DFT results

At the r2SCAN+D3(BJ) level, matlockite-type SrFCl (P4/nmm) shows a static ε$_{r}$ of 7.8. Measurements on it find a static permittivity of 8.2 (in the basal plane).